Rb2HgF4 (I4/mmm): calculated and measured properties

Lattice constant c. Calculations give 13.61 Å with PBEsol and 13.76 Å with r2SCAN. Measurements give 13.757 Å (single crystal, single-crystal diffraction).

Lattice constant a. Calculations give 4.601 Å with PBEsol and 4.589 Å with r2SCAN. Experiment gives 4.556 Å (single crystal, single-crystal diffraction).